Calculated properties

[r2SCAN0] Tl2CeP2S7 (P21/c): volume = 26 Å³/atom; vs lab value: volume 25.06 Å³/atom (175 K, diffraction)
[HSEsol] D019 Al3Y: volume = 19 Å³/atom
[PBE0] inyoite (CaB3O3(OH)5·4H2O): volume = 9 Å³/atom
[revPBE+D3] Cu3Au-type PbPd3: volume = 16 Å³/atom; vs lab value: volume 16.16 Å³/atom (diffraction)